Calculated properties

* intermetallic NbMn3Rh4 [P4/mmm]: r2SCAN + spin-orbit coupling orbital moment of Rh for c-axis magnetisation 0.029 μ_B, Rh orbital moment for magnetization along the a axis 0.028 μ_B
* Tl2Cu2SnS4 [Ibam]: MS2 theoretical direct gap Eg^dir 0.71 eV
* Ga2TeSe2 [Cc]: r2SCAN+rVV10 and r2SCAN electron effective mass including polaronic renormalisation 0.32 m₀, polaron-renormalised hole mass 0.87 m₀
* PtTe2 [P63mc]: r2SCAN+rVV10 principal EFG component Vzz at the Pt site 8.82 ×10²¹ V/m², Pt quadrupolar asymmetry parameter ηQ 0.00
* strontium gallium hydride SrGaH5 [Pnma], absolute temperature 300 K: r²SCAN median vg of heat-carrying phonons along the κ_max direction 1.8 km/s, median phonon lifetime (heat-carrying modes, κ_max direction) 4.3 ps
* sodium lithium mercury fluoride Na2LiHgF6 [P1]: r²SCAN principal EFG component Vzz at the Hg site -15.8 ×10²¹ V/m², Hg quadrupolar asymmetry parameter ηQ 0.16
* La2Cr2C2N [C2/m]: r2SCAN + spin-orbit coupling La orbital moment for magnetization along [0.73 0 1] -0.002 μ_B, Cr orbital moment for magnetization along [0.73 0 1] -0.012 μ_B, m_orb(La) for M ∥ b 0.000 μ_B
* tetragonal InGaAs2(100) [zincblende (110)]/cuprite Cu2O(110) stack: r2SCAN+rVV10 interfacial dipole energy 0.17 eV
* intermetallic Sc4Co2In5 [P2/m]: r2SCAN + spin-orbit coupling MAE density 0.038 MJ/m³, E_MCA 0.027 meV per magnetic atom
* yttrium platinum germanide YPtGe2 [Immm], valence-band holes: HSE06 + spin-orbit coupling thermopower S with 1e+18 carriers/cm³ at 600 K 7 uV/K, thermopower S with 1e+19 carriers/cm³ at 600 K 7 uV/K, thermopower S with 1e+20 carriers/cm³ at 600 K 7 uV/K, thermopower S with 1e+21 carriers/cm³ at 600 K 9 uV/K
* zinc ruthenium tantalum oxide ZnRuTaO6 [P42nm]: r2SCAN + spin-orbit coupling orbital moment of Ru for c-axis magnetisation -0.014 μ_B, Ru orbital moment for magnetization along the a axis -0.021 μ_B
* lead copper oxide PbCu2O2 [C2/c], based on the r2SCAN crystal structure: G0W0 from r2SCAN theoretical electronic band gap 1.5 eV; vs observed: band gap 1.7 eV (powder, optical measurement)
* double perovskite Sr2InTaO6, substitutional Mg on the In site, defect formation energy minimized over growth conditions: r2SCAN with HSE06 band edges defect formation energy at the valence band maximum (q = 0) 1.30 eV
* ordered CaZr0.5Ti0.5SiO5 [P-1], Si vacancy: HSE (remark: further charges may be stable) (2-/0) charge transition level above the VBM 2.25 eV, (2-/0) charge transition level below the CBM 2.76 eV
* EuMg3SiN4 [I41/a]: r2SCAN+U TMF 37 K, Weiss temperature 37 K, width of the magnon spectrum 5.1 meV, spin-wave stiffness 5.1 meV Å², exchange stiffness constant Aex 0.13 pJ/m
* intermetallic La2Pt3AuGa4 [P-4m2]: r²SCAN absolute value of eQV_zz/h at the gold nucleus 90.2 MHz, max. NQR freq. (Au) 45.1 MHz
* Sc6AuAs2Se3 [C2/m], 197Au Mössbauer parameters: r²SCAN quadrupole splitting (QS) at the Au site -2.49 mm/s, principal EFG component Vzz at the Au site -23.0 ×10²¹ V/m², Au quadrupolar asymmetry parameter ηQ 0.34
* amorphous Al0.7Er0.3O1.5 in contact with GaAs: r²SCAN (remark: a learned potential made the glass; this method failed its lab check) insulator mass density ρ 5.080 g cm⁻³, insulator's high-frequency relative permittivity ε∞ 3.036
* hexagonal PtSb(10-10)/hexagonal SrTa4O11(11-20) stack: r2SCAN+rVV10 (remark: this method failed a lab check: work of separation) ideal work of separation (W_sep) 0.43 J/m²
* V5As4 [I4/m]: r²SCAN log-log slope of magnetic moment versus volume 23.7
* V6Cr5Ru [Immm]: r2SCAN + spin-orbit coupling MAE density 0.012 MJ/m³, E_MCA 0.0010 meV per magnetic atom
* Mn2Pd9Au [P4/mmm]: r²SCAN principal EFG component Vzz at the Au site 1.73 ×10²¹ V/m², Au quadrupolar asymmetry parameter ηQ 0.00
* HfAs2O7 [P21/c], Al on Hf's site, in the growth that favours it most: r2SCAN with HSE06 band edges (remark: further charges may be stable) formation energy for EF in the middle of the band gap 0.64 eV
* intermetallic NiRhPt [I4mm]: r²SCAN principal EFG component Vzz at the Ni site -1.02 ×10²¹ V/m², absolute value of eQV_zz/h at the nickel nucleus 3.99 MHz, max. NQR freq. (Ni) 1.99 MHz
* intermetallic SrCaCuAl [R3m]: r2SCAN+rVV10 principal EFG component Vzz at the Sr site -0.80 ×10²¹ V/m², Sr quadrupolar asymmetry parameter ηQ 0.00, absolute value of eQV_zz/h at the strontium nucleus 5.87 MHz, max. NQR freq. (Sr) 0.978 MHz, principal EFG component Vzz at the Ca site 0.79 ×10²¹ V/m², Ca quadrupolar asymmetry parameter ηQ 0.00
* intermetallic ZrFeZn [Imma]: r2SCAN + spin-orbit coupling m_orb(Zr) for M ∥ b -0.017 μ_B, m_orb(Fe) for M ∥ b 0.051 μ_B, orbital moment of Zr for c-axis magnetisation -0.021 μ_B, orbital moment of Fe for c-axis magnetisation 0.052 μ_B
* ordered Hf0.75Zr0.25O2 [P-1], substitutional N on the O site, 2i site, fractional coordinates 0.05, 0.48, 0.62, growth regime where this defect forms most readily: r2SCAN with HSE06 band edges formation energy for EF in the middle of the band gap 1.24 eV
* ordered GeTe0.75Se0.25 [R3m]: r2SCAN+rVV10 square root of the per-axis mean-square displacement (MSD) of Ge at 298 K 0.118 Å, square root of the per-axis mean-square displacement (MSD) of Te at 298 K 0.102 Å, square root of the per-axis mean-square displacement (MSD) of Se at 298 K 0.120 Å
* potassium plutonium oxide K6PuO6 [R-3]: r²SCAN unsigned on-site spin magnetic moment (Pu, w/ SOC) 0.00 μ_B, total spin magnetic moment with spin-orbit coupling 0.00 μB per formula unit
* Ta2PtTe6 [C2/m]: r2SCAN+rVV10 principal EFG component Vzz at the Pt site 7.52 ×10²¹ V/m², Pt quadrupolar asymmetry parameter ηQ 0.79
* CuIn2PSe2 [I-4m2]: r2SCAN+rVV10 square root of the per-axis mean-square displacement (MSD) of Cu at 0 K 0.055 Å, square root of the per-axis mean-square displacement (MSD) of In at 0 K 0.042 Å, square root of the per-axis mean-square displacement (MSD) of P at 0 K 0.051 Å, square root of the per-axis mean-square displacement (MSD) of Se at 0 K 0.044 Å
* Ca4GdO(BO3)3 [Cm], neutral Gd vacancy, Gd-rich growth conditions: r²SCAN unrelaxed defect formation energy 15.39 eV